Co2 O4 Pb1 Pt1 (space group P2/m, No. 10) by PET-MAD-S 1.6 (machine-learned potential) (remark: without LO-TO splitting) → highest phonon wavenumber at q = 0 (without LO–TO splitting) 632 cm-1
thallium indium disulfide (space group I4/mcm, No. 140), on the lattice of TlInSe2 by DFT (PBEsol) (remark: without LO-TO splitting) → highest phonon wavenumber at q = 0 (without LO–TO splitting) 319 cm-1
Mo1 Pt1 S4 (space group P2/m, No. 10) by PBE+D3(BJ) (remark: without LO-TO splitting) → highest phonon wavenumber at q = 0 (without LO–TO splitting) 352 cm-1
Ag1 Mn1 (space group Pm-3m, No. 221) by DFT (PBEsol) (remark: not the ground state; without LO-TO splitting) → highest phonon wavenumber at q = 0 (without LO–TO splitting) 193 cm-1
Ge1 O12 Si2 Sn3 (space group P2, No. 3), at 2.5 GPa by DFT (PBE) (remark: without LO-TO splitting) → highest phonon wavenumber at q = 0 (without LO–TO splitting) 988 cm-1
niobium disulphide (space group P-3m1, No. 164) by PBE+D3(BJ) (remark: without LO-TO splitting) → highest phonon wavenumber at q = 0 (without LO–TO splitting) 407 cm-1 [experiment: NbS2 (3-layer polytype, R3m): highest zone-centre phonon 450 cm⁻¹ (Raman spectroscopy)]
Cd1 S1 Se1 Zn1 (space group Pmm2, No. 25), -2% biaxial strain in the (001) plane by DFT (PBE) (remark: without LO-TO splitting) → highest phonon wavenumber at q = 0 (without LO–TO splitting) 264 cm-1
Cs2RbBiF6 (space group Fm-3m) by DFT-LDA (remark: without LO-TO splitting) → highest phonon wavenumber at q = 0 (without LO–TO splitting) 491 cm-1